GGA-PBEsol run on cubic RuCuAl (No. 216), substitutional Au impurity at the Ru site (Au_{Ru}), 1 of 8 replaced finished: lattice constant a = 5.634 Å, mean distance from the doped site to its 4 nearest neighbours = 2.481 Å, change in volume per atom = 1.394 %
r²SCAN run on orthorhombic HfZrBi (No. 62), substitutional Pb impurity at the Bi site (Pb_{Bi}), 1 of 8 replaced finished: lattice constant a = 7.512 Å, lattice constant b = 3.963 Å, lattice constant c = 9.472 Å, mean distance from the doped site to its 9 nearest neighbours = 3.041 Å, change in volume per atom = -0.013 %
r²SCAN run on tetragonal Rh2PtNi (No. 123), substitutional Li impurity at the Ni site (Li_{Ni}), 1 of 8 replaced finished: lattice constant a = 3.767 Å, lattice constant c = 3.807 Å, mean distance from the doped site to its 12 nearest neighbours = 2.682 Å, change in volume per atom = 0.037 %
r²SCAN run on tetragonal MgGa2SnAs4 (No. 121), substitutional Tl impurity at the Ga site (Tl_{Ga}), 1 of 8 replaced finished: lattice constant a = 5.892 Å, lattice constant c = 11.79 Å, mean distance from the doped site to its 4 nearest neighbours = 2.677 Å, change in volume per atom = 1.811 %
HSE run on GeO2 (Ama2), Bi substituting for Ge, 1 in 12 finished: lattice constant a = 8.838 Å, lattice constant b = 9.131 Å, lattice constant c = 5.164 Å, mean distance from the doped site to its 4 nearest neighbours = 2.085 Å, change in volume per atom = 3.415 %
GGA-PBEsol run on AuBi, (110)-oriented slab, ~10 Å thick finished: lattice constant a = 4.126 Å, lattice constant b = 5.836 Å, mean distance to the nearest neighbour = 2.848 Å, height between the outermost atoms = 8.171 Å
r²SCAN run on Zr3MnAl3Si2 (P-62m) finished: lattice constant a = 6.584 Å, lattice constant c = 3.986 Å, density = 5.167 g/cm³, mean distance to the nearest neighbour = 2.578 Å, shortest distance between two atoms = 2.519 Å
r²SCAN run on tetragonal BaMg4Ge3 (No. 123) finished: lattice constant a = 4.632 Å, lattice constant c = 8.733 Å [measured: a = 4.633 Å]
r²SCAN run on trigonal ordered Ta0.5Nb0.5N (No. 156), substitutional O impurity at the N site (O_{N}) (site 3 of 8), 3.12% O doping finished: lattice constant a = 2.957 Å, lattice constant c = 22.48 Å, mean distance from the doped site to its 6 nearest neighbours = 2.250 Å, change in volume per atom = 0.174 %
HSE run on orthorhombic ordered Sc0.6In0.2Ga0.2N (No. 44) finished: lattice constant a = 3.156 Å, lattice constant b = 4.510 Å, lattice constant c = 15.73 Å, density = 5.776 g/cm³, mean distance to the nearest neighbour = 2.198 Å, shortest distance between two atoms = 2.136 Å
r²SCAN run on TiNbGe (P4/nmm), Mg substituting for Ti, 1 in 8 finished: lattice constant a = 3.668 Å, lattice constant c = 7.330 Å, mean distance from the doped site to its 8 nearest neighbours = 2.648 Å, change in volume per atom = 0.588 %
r²SCAN run on monoclinic ordered SnS0.5SeTe0.5 (No. 12) finished: lattice constant a = 13.23 Å, lattice constant b = 7.806 Å, lattice constant c = 7.742 Å